First-principles data

Task: estimate the HSE06 result for BaIn2O4 in P21/m.
Answer: calculated largest eigenvalue gap in the neighborhood of the Fermi level 3.705 eV and calculated electronic gap between occupied and empty levels 3.705 eV
In experiments on BaIn2O4 (monoclinic, P21/c), the band gap is 2.8 eV (powder, diffuse reflectance).

Task: estimate the PBEsol result for a (11-20)-cut slab of RaO (approx. thickness 12 Å, Sr instead of the outermost Ra).
Answer: electron affinity (EA) 0.98 eV

Q: What does PBEsol give for monoclinic TiO (remark: doubtful: the average over energy may be far from the value at the Fermi level itself, and can even change the other way)?
A: The average DOS within approximately ±0.4 eV of the Fermi level is 0.434 states/eV per atom.

Task: estimate the LDA result for a (110)-cut slab of CoGaGe (about 10 Å thick, orientation given in the ordered crystal's axes, with manganese in place of the outermost cobalt).
Answer: net spin moment 0.37 μB/atom